First-principles data

When orthorhombic AlB₅N₆ [Amm2] is calculated with revTPSS, the calculated minimum direct band gap is 3.011 eV.
We ran HSEsol on orthorhombic Zr₂SnSiO₈ [Cmm2] and found that its calculated minimum direct band gap is 4.464 eV.
We ran PBEsol on rhombohedral GeSe (under biaxial strain of +2% in the (0001) plane) and found that its calculated minimum direct band gap is 0.260 eV. Experimentally, unstrained GeSe (Pnma) has a smallest direct gap of 1.15 eV (single crystal, room-temperature absorption).
We ran PBEsol on HfSiC2 [P63mc] and found that its calculated minimum direct band gap is 1.042 eV.
We ran B3LYP on tetragonal Cd₂AgCCl [P4/mmm] (sheared by +0.75% between the [100] and [001] axes) and found that its calculated minimum direct band gap is 2.033 eV.
We ran r²SCAN+rVV10 on monoclinic PdPtSe₃S [P2₁] (+3% strain along [010], no Poisson relaxation) and found that its calculated minimum direct band gap is 0.775 eV.
We ran rev-vdW-DF2 on trigonal GeBi₃SbTe₇ [P3m1] (under biaxial strain of -4.5% in the (0001) plane) (remark: doubtful: the gap is so narrow that the bands may be crossed or inverted) and found that its calculated minimum direct band gap is 0.599 eV.
We ran PBE on CsRbSnCl6 [F-43m] and found that its calculated minimum direct band gap is 2.506 eV.
When trigonal AlScP₂ [P3m1] is calculated with LDA, the calculated minimum direct band gap is 1.675 eV.
We ran PBE0@PBE on tetragonal Zn₃SSe₂ [I4̄m2] (uniaxial [001] strain of -2%) and found that its calculated minimum direct band gap is 3.326 eV.
When trigonal AlYScN₃ [P3m1] is calculated with GW (G0W0 from PBE), the calculated minimum direct band gap is 2.297 eV.
When orthorhombic BiSbS₂I₂ [Pmn2₁] (uniaxial [100] strain of +1.5%) is calculated with HSE06+D3(BJ), the calculated minimum direct band gap is 2.349 eV.
We ran PBE0@PBE on rhombohedral Zr₃Si₃N₈ [R3] (uniaxial [0001] strain of +0.5%) and found that its calculated minimum direct band gap is 4.469 eV.
When rhombohedral AlInAsSb [R3m] is calculated with LDA (remark: doubtful: the gap is so narrow that the bands may be crossed or inverted), the calculated minimum direct band gap is 0.100 eV.
When rhombohedral Cd₂GeSiO₆ [R3] is calculated with HSE06@PBE, the calculated minimum direct band gap is 3.763 eV.
We ran PBEsol on rutile SnO₂ [P4₂/mnm] and found that its calculated minimum direct band gap is 1.116 eV. Measurements on it find a band gap of 3.5 eV (approximate).
When rhombohedral Zn₄PbSeTe₄ [R3m] is calculated with r²SCAN+rVV10, the calculated minimum direct band gap is 0.989 eV.
We ran HSE06@PBE on zincblende CdS [F4̄3m] (under biaxial strain of +3% in the (111) plane) and found that its calculated minimum direct band gap is 1.668 eV. As measured, unstrained CdS (cubic, F-43m) has a band gap of 2.5 eV (direct).
When monoclinic Ge₂SeTe [Cm] (uniaxial [010] strain of +1.5%) is calculated with HSE06@PBE, the calculated minimum direct band gap is 0.944 eV.
When tetragonal Mg₃CdO₄ [P4̄m2] is calculated with PBE0@PBE, the calculated minimum direct band gap is 3.910 eV.
When tetragonal HfGeO₄ [P4̄m2] is calculated with GW (G0W0 from LDA), the calculated minimum direct band gap is 2.544 eV.
When a sheet of SnSe is calculated with PBEsol, the calculated minimum direct band gap is 0.614 eV.
We ran WC on cotunnite-type CaH2 [Pnma] (-0.8% biaxial strain in the (010) plane) and found that its calculated minimum direct band gap is 3.626 eV.
We ran r2SCAN on CdGeP₂ chalcopyrite (uniaxial [100] strain of -1.5%) and found that its calculated minimum direct band gap is 1.278 eV. Experiment gives unstrained CdGeP2 (I-42d) a band gap of 1.8 eV.
We ran HSE06 on tetragonal TaScSr₂O₆ [P4/mmm] and found that its calculated minimum direct band gap is 2.829 eV.
When GeSiS2Se2 [C2] (+1% uniaxial strain along [001]) is calculated with GW (G0W0 from PBEsol), the calculated minimum direct band gap is 2.974 eV.
We ran HSEsol on cubic SnZrBa₂O₆ [Fm3̄m] and found that its calculated minimum direct band gap is 5.950 eV. When BaZr0.5Sn0.5O3 (alloy, Pm-3m) is measured, the band gap is 4.2 eV (UV-vis diffuse reflectance at room temperature).
We ran LDA on hexagonal GeO₂ [P6₄22] (in the TiO₂ lattice) and found that its calculated minimum direct band gap is 1.441 eV. When unstrained GeO2 (rutile, P42/mnm) is measured, the band gap is 4.6 eV.
When WMo3S8 [P-6m2] is calculated with LDA, the calculated minimum direct band gap is 1.413 eV.
We ran AM05 on 3C-GaP and found that its calculated minimum direct band gap is 1.757 eV. Experiment gives it a smallest direct gap of 2.78 eV (E0 end point of the alloy series).
We ran PBE+D3(BJ) on hexagonal MoWS₂Se₂ [P6̄m2] and found that its calculated minimum direct band gap is 1.182 eV. Measurements on MoWS2Se2 (alloy, P63/mmc) find an optical gap of 1.74 eV (nanostructure, UV-Vis absorbance).
When trigonal Cd₃Se₂Te [P3m1] (under biaxial strain of +3% in the (0001) plane) is calculated with GW (G0W0 from PBE), the calculated minimum direct band gap is 0.660 eV.